Measurements on NiCl2 (CdCl2 type, R-3m) find an ordered moment of 2.11 μB (for Ni). vdW-DF-cx predicts that NiCl2 in Fm-3m has a mean carrier speed at the Fermi energy of 1.708 10⁵ m/s, a maximum site-projected spin moment of 1.371 μB and an energy difference ΔE with respect to the R-3m phase of 530.2 meV atom⁻¹. LDA predicts that orthorhombic Al4MoTi in Amm2, #38 has a DOS within ~0.2 eV of EF of 0.486 states/eV per atom. Measurements on unstrained TiZrO4 (alloy, Pbcn) find a band gap of 3.65 eV (diffuse reflectance at room temperature). GW (G0W0 from PBE) predicts that tetragonal TiZrO4 in I-4m2, #119 (lattice fixed to that of HfZrO4) has a theoretical VBM–CBM gap of 3.6 eV. GGA-PBE gives monoclinic AlGaInN3 in Cm, #8 an effective mass of electrons of 0.13 mₑ. Experimentally, SiC (R3m) has a volume of 10.33 Å³/atom (diffraction). PET-OMat-S (machine-learned potential) gives monoclinic SiC in Cm, #8 a V/N of 11 Å^3/atom. PW91 gives orthorhombic PtSi in Pmmn, #59 (under 8 GPa pressure) a DOS within ~0.2 eV of EF of 0.125 states/eV per atom. rev-vdW-DF2 predicts that tetragonal CdSnO2 in P4mm, #99 (under 3 GPa pressure) has an a-axis length of 3.918 Å, a unit-cell parameter c of 13.77 Å, a mass density of 6.205 g/cc, a mean nearest-neighbour distance of 2.201 Å, a d_min(Cd–first shell) of 2.157 Å and a longest Cd–X distance (X = first-shell neighbor) of 2.257 Å. SevenNet-0+D3(BJ) (machine-learned potential) gives BiAuH2F2 in R3m an elastic constant C11 of 19.33 GPa, an elastic constant C12 of 70.31 GPa, an elastic constant C13 of 3.07 GPa, an elastic constant C33 of 31.28 GPa and an elastic constant C44 of -0.26 GPa. Experimentally, NbS2 (phase not stated) at ambient pressure has a density of 4.4 g/cm³. PBE+D3(BJ) predicts that trigonal NbS2 in P-3m1, #164 (under 8 GPa pressure) has a mass density of 5.347 g/cc, a mean nearest-neighbour distance of 2.437 Å and a minimum nearest-neighbour distance for Nb of 2.437 Å. PET-OMat-S (machine-learned potential) predicts that Pd4GeSi3 in Pm has a ΔHf of -0.5 eV atom⁻¹. PET-OMAD-S (machine-learned potential) gives InSc2AlN4 in P3m1 an isotropic shear modulus μ (Hill approximation) of 53.23 GPa, a Young's modulus (Voigt–Reuss–Hill average) of 142.7 GPa, an elastic constant C11 of 228.8 GPa, an elastic constant C12 of 116.6 GPa, an elastic constant C13 of 115.0 GPa and an elastic constant C33 of 192.4 GPa. PET-OMat-S (machine-learned potential) gives hexagonal PdNi in P-6m2, #187 (remark: without LO-TO splitting) a highest phonon wavenumber at q = 0 (without LO–TO splitting) of 245 cm-1. PET-OMAD-S (machine-learned potential) predicts that tetragonal Cu3Ru in P4/mmm, #123 has a V/N of 12 Å^3/atom. r²SCAN predicts that BaSrHf2O6 in Imm2 has a ΔHf of -3.7 eV atom⁻¹. RPBE predicts that orthorhombic Hf3PbSe8 in Cmmm, #65 has a DOS within ~0.4 eV of EF of 0.429 states/eV per atom. r²SCAN predicts that tetragonal Cd3Se2Te in I4/mmm, #139 has a DOS within ~0.2 eV of EF of 0.149 states/eV per atom. PET-MAD-S 1.6 (machine-learned potential) predicts that tetragonal SnPb4S3Te2 in I4mm, #107 (uniaxially strained by +2% along [110], zero transverse strain) has an E_strain of 3.674 meV atom⁻¹ and a uniaxial stress (tension positive) of 1.923 GPa. Experimentally, ScIn3 (Pm-3m) has a volume of 22.18 Å³/atom (diffraction). r²SCAN predicts that AuCu3-type ScIn3 in Pm-3m has a V/N of 23 Å^3/atom. GGA-PBE predicts that orthorhombic AlIn3SbAs3 in Pmm2, #25 has a ΔHf of -0.2 eV atom⁻¹. GGA-PBEsol gives SnSiO4 in P2 a ΔHf of -2.1 eV atom⁻¹. MACE-MPA-0 (machine-learned potential) predicts that Pb2GeSi in R3m has a bulk modulus K of 41 GPa. GGA-PBE predicts that triclinic LaYSiGeO7 in P1, #1 (+3.6% (010) biaxial strain, out-of-plane dimension fixed) has an effective mass of electrons of 0.49 mₑ. GW (G0W0 from PBE) gives In2AlP2As in P3m1 (on the lattice of Ga2AlP2As) a theoretical minimum direct band gap of 1.781 eV. vdW-DF-cx gives tetragonal GaMg6LiO8 in P4/mmm, #123 (-1% [110] uniaxial strain) a hole eff. mass (directional harmonic avg.) of 1.387 mₑ.